DFT results

AlHf4PC2 in P-6m2, fixed Hf4InPC2 cell by DFT-r2SCAN → lowest optical phonon at the zone centre (negative if imaginary) 65.72 cm⁻¹
PbF2 in Fm-3m by PET-OMAD-S (machine-learned potential) → longitudinal speed of sound in a polycrystal 3.425 km/s, transverse speed of sound in a polycrystal 1.551 km/s, elastic Debye temperature 202.1 K; vs observed: longitudinal speed of sound = 3.407 km/s (fluorite, single crystal, 298 K, Hill average of single-crystal constants, resonance), transverse speed of sound = 1.72 km/s (fluorite, polycrystal), Debye temperature = 219 K (cubic)
Ga4N3As in P3m1, uniaxially strained by +3% along [1-100] by DFT-r2SCAN → lowest optical phonon at the zone centre (negative if imaginary) 58.16 cm⁻¹
AlPdTiLi in F-43m by vdW-DF-cx → formation energy -0.55 eV/atom
NiB in Pnma by DFT-r2SCAN → electron-phonon coupling constant λ 0.317, electrons' mean free path at 300 K 7.346 nm
PbCs2Cl3I in I4mm by PET-MAD-S 1.6 (machine-learned potential) → volume 42.2 Å³/atom
monoclinic BaCO3 in P21/m, at 12 GPa by DFT-PBEsol (remark: without LO-TO splitting) → highest zone-center phonon frequency 1478 cm-1; vs observed: BaCO3 (Pnma) at ambient pressure: highest zone-centre phonon = 1520 cm⁻¹ (unpolarised Raman)
YMoGe in P4/nmm, on the lattice of YTaGe by DFT-PBEsol → net magnetic moment 0.05 μB/atom
InAu4Ag2 in Cm by r²SCAN+SOC → formation energy -0.11 eV/atom
CdNaRbF6 in P312 by PET-MAD-S 1.6 (machine-learned potential) → shear modulus (Hill average) 8.44 GPa, Young's modulus (Hill average) 22.39 GPa, elastic constant C11 33.26 GPa, elastic constant C12 20.78 GPa, elastic constant C13 14.67 GPa, elastic constant C33 29.49 GPa
LaY2AlN in P4/mmm by DFT-PBEsol → formation energy -0.92 eV/atom
BiLaO2Br2 in P4mm by DFT-HSE06 → formation energy -2.18 eV/atom
W3Te4 in P63/m, +3% uniaxial strain along [1-100] by DFT-r2SCAN → density of states within about 0.4 eV of the Fermi level 0.562 states/eV per atom, energy relative to the unstrained cell 3.440 meV/atom, uniaxial stress, positive in tension 1.355 GPa
oxalic acid in P21/c by HSE06+D3(BJ) (remark: without LO-TO splitting) → highest zone-center phonon frequency 3028 cm-1
HgCd4S4Se in R3m by DFT-r2SCAN → volume 26.2 Å³/atom
InSbTe3 in Cmc21 by r²SCAN+D3(BJ) → calculated band gap 0.23 eV